DFT results

At the DFT (LDA) level, NaAg2PS4 in P-421m shows a conduction-band effective mass of 0.25 m0.

At the DFT-PBEsol level, anatase titania (+1% biaxial strain parallel to (001)) shows an ε⊥ (normal to the (001) plane) of -1.466 %.

According to DFT-PBE, rhombohedral TaLi2SbO6 in R-3 has a directional harmonic mean hole mass ⟨1/mh*⟩⁻¹ of 2.041 m0.

At the DFT-PBEsol level, rhombohedral Ru4Mn2MoZr in R-3m shows a magnetic moment per atom of 1.0 μ_B/atom.

At the PBE+D3(BJ) level, trigonal tellurium (pressurized to 1.5 GPa) shows a relative volume change of -3.883 %.

According to DFT-PBEsol, Ta3MoSi4 in Pm has an electronic DOS in a window of about ±0.2 eV centered on the Fermi energy of 0.558 states/eV per atom.

According to Tersoff (force field), rhombohedral ordered Ge0.75Si0.25 in R-3m (+1.5% biaxial strain parallel to (0001)) (remark: without LO-TO splitting) has a maximum zone-center phonon frequency (no LO-TO splitting) of 492 1/cm.

At the DFT (LDA) level, wurtzite MgO in P63mc (-0.8% uniaxial strain along [11-20]) shows a computed minimum direct band gap of 3.267 eV. Measurements on unstrained MgO (Fm-3m) find a band gap of 7.8 eV.

According to PET-OMat-S (machine-learned potential), hexagonal NiCrSb in P-62m has a V/N of 16 Å³/atom.

At the DFT (LDA) level, orthorhombic ordered Sn0.25Si0.75O2 in Cmmm shows a cell length a of 6.001 angstrom, a unit-cell edge length b of 6.167 angstrom, a lattice constant c of 5.640 angstrom, a ρ of 5.266 g cm⁻³, a mean distance to the closest neighbouring atom of 1.801 angstrom and a shortest Sn–neighbor distance in the first coordination shell of 1.981 angstrom.

At the rVV10 level, tetragonal CaLiCsF4 in P4/mmm shows a V/N of 20 Å³/atom.

According to DFT-PBE, tetragonal CoBa2HgO4 in P4/mmm has an electronic DOS in a window of about ±0.2 eV centered on the Fermi energy of 0.367 states/eV per atom, a spin polarization near EF of -49.57 % and a max. atomic spin moment ms of 1.591 Bohr magnetons.

At the DFT-PBE level, trigonal LuYO3 in P3m1 ((11-20) biaxial strain, ε∥ = +2%, ε⊥ = 0) (remark: doubtful) shows an E_strain of 9.215 meV/atom.

According to GW (G0W0@PBEsol), ZrHfO4 in P-4m2 (-2% biaxial strain in the (001) plane) has a computed minimum direct band gap of 6.151 eV.

According to PET-OMat-S (machine-learned potential), orthorhombic Ni2FeMn in Pmmm (-1% biaxial strain parallel to (100)) has an E_strain of 2.055 meV/atom and an avg. in-plane stress (+ = tension) of -2.768 GPa.

At the DFT-PBEsol level, RbAgI2 in P-3m1 (at 3 GPa) shows a V/N of 32 Å³/atom.